At the MS2 level, β-SrCN<sub>2</sub> in R-3m shows a V/N of 17.2 Å^3/atom. When it is measured, the volume is 17.12 Å³/atom (293 K, diffraction).
At the HSE06+D3 level, NaAsS<sub>2</sub> in P2<sub>1</sub>/c shows a V/N of 21.3 Å^3/atom. When NaAsS2 (P21/c) is measured, the volume is 23.00 Å³/atom (diffraction).
According to r2SCAN, sulvanite Cu<sub>3</sub>NbSe<sub>4</sub> has a V/N of 22.7 Å^3/atom.
According to r2SCAN+D3, forsterite (Mg2SiO4) in Pnma has a V/N of 10.2 Å^3/atom. Experimentally, Mg2SiO4 (Pnma) has a volume of 10.34 Å³/atom (diffraction).
At the BEEF-vdW level, NaCl-type YS shows a V/N of 21.3 Å^3/atom. As measured, it has a volume of 20.65 Å³/atom (diffraction).
At the OFR2 level, orthorhombic Sb<sub>2</sub>Se<sub>3</sub> in Pnma shows a V/N of 27.3 Å^3/atom. When it is measured, the volume is 27.09 Å³/atom (diffraction).
At the HSE06 level, cubic Ag<sub>3</sub>PO<sub>4</sub> shows a V/N of 14.0 Å^3/atom. In experiments on it, the volume is 13.68 Å³/atom (diffraction).
According to BEEF-vdW, Ca<sub>3</sub>Al<sub>2</sub>Si<sub>3</sub>O<sub>12</sub> garnet has a V/N of 10.7 Å^3/atom. Experimentally, it has a volume of 10.40 Å³/atom (273 K, diffraction).
According to BLYP, ilmenite NiTiO<sub>3</sub> has a V/N of 10.6 Å^3/atom. In experiments on it, the volume is 10.11 Å³/atom (diffraction).
At the BLYP level, erlichmanite (OsS<sub>2</sub>) shows a V/N of 16.1 Å^3/atom. When it is measured, the volume is 14.79 Å³/atom (diffraction).
According to optB86b-vdW, chalcopyrite AgAlSe<sub>2</sub> in I-42d has a V/N of 24.7 Å^3/atom. In the lab, it shows a volume of 23.83 Å³/atom (diffraction).
At the HSE06+D3 level, Heusler Co<sub>2</sub>FeSi shows a V/N of 10.7 Å^3/atom.
According to r2SCAN, InSb2S4Cl in C2/m has a V/N of 25.2 Å^3/atom. Experiment gives InSb2S4Cl (C2/m) a volume of 24.32 Å³/atom (293 K, diffraction).
At the HSE06 level, TlAgSe<sub>2</sub> in P-31m shows a V/N of 28.2 Å^3/atom. Measurements on it find a volume of 28.01 Å³/atom (diffraction).
At the r2SCAN+D4 level, rock-salt LaSe in Fm-3m shows a V/N of 28.2 Å^3/atom. In experiments on LaSe (Fm-3m), the volume is 27.60 Å³/atom (diffraction).
According to vdW-DF3-opt2, tetragonal KBH<sub>4</sub> has a V/N of 11.5 Å^3/atom. Experimentally, it has a volume of 12.01 Å³/atom (diffraction).
At the PBE+D3 level, B1 LiCl shows a V/N of 16.0 Å^3/atom. In the lab, it shows a volume of 17.00 Å³/atom (diffraction).
At the revTPSS level, CdCl2-type NiCl<sub>2</sub> (remark: it relaxed far from the starting structure) shows a V/N of 25.0 Å^3/atom. As measured, it has a volume of 20.31 Å³/atom (diffraction).
According to r2SCAN, fluorite-type SrF<sub>2</sub> has a V/N of 16.1 Å^3/atom. Experimentally, it has a volume of 16.26 Å³/atom (diffraction).
At the B3LYP level, BaNiF4 in Cmc21 shows a V/N of 15.3 Å^3/atom. Experiment gives it a volume of 14.59 Å³/atom (296 K, diffraction).
According to B3LYP, cubic perovskite KMnF<sub>3</sub> in Pm-3m has a V/N of 15.2 Å^3/atom. Experimentally, KMnF3 (Pm-3m) has a volume of 14.66 Å³/atom (190 K, diffraction).
At the PBE level, GaCl<sub>3</sub> in C2/m shows a V/N of 37.7 Å^3/atom. When GaCl3 (C2/m) is measured, the volume is 29.31 Å³/atom (diffraction).
According to MACE-MPA-0 (a learned potential that was trained on PBE), at its own relaxed structure and not DFT's, B<sub>4</sub>C in Cm has a V/N of 7.3 Å^3/atom.
According to PBE+D3, bixbyite Lu<sub>2</sub>O<sub>3</sub> has a V/N of 14.0 Å^3/atom. In experiments on it, the volume is 14.04 Å³/atom (diffraction).
At the vdW-DF3-opt2 level, rock-salt KI shows a V/N of 42.6 Å^3/atom. As measured, it has a volume of 44.09 Å³/atom (diffraction).
According to PBE+D3, Tl4Nb2S11 in P-1 (remark: D3 may have made this false) has a V/N of 26.3 Å^3/atom. In the lab, Tl4Nb2S11 (P-1) shows a volume of 25.44 Å³/atom (diffraction).
At the optB88-vdW level, Co<sub>3</sub>Al<sub>2</sub>Si<sub>3</sub>O<sub>12</sub> garnet shows a V/N of 9.5 Å^3/atom. In the lab, it shows a volume of 9.41 Å³/atom (diffraction).
According to r2SCAN, monoclinic CaSi<sub>2</sub>O<sub>5</sub> has a V/N of 10.0 Å^3/atom. In experiments on it, the volume is 10.00 Å³/atom (diffraction).
According to r2SCAN+rVV10, PrFe<sub>4</sub>P<sub>12</sub> in Im-3 has a V/N of 13.8 Å^3/atom. Experimentally, it has a volume of 14.03 Å³/atom (diffraction).
At the SCAN level, tetragonal TlS in I4/mcm shows a V/N of 26.4 Å^3/atom. When it is measured, the volume is 25.76 Å³/atom (diffraction).
According to rVV10, B2 PdAl in Pm-3m has a V/N of 14.8 Å^3/atom.
According to PBEsol, SmAlO<sub>3</sub> perovskite has a V/N of 10.4 Å^3/atom. Experimentally, SmAlO3 (Pnma) has a volume of 10.46 Å³/atom (diffraction).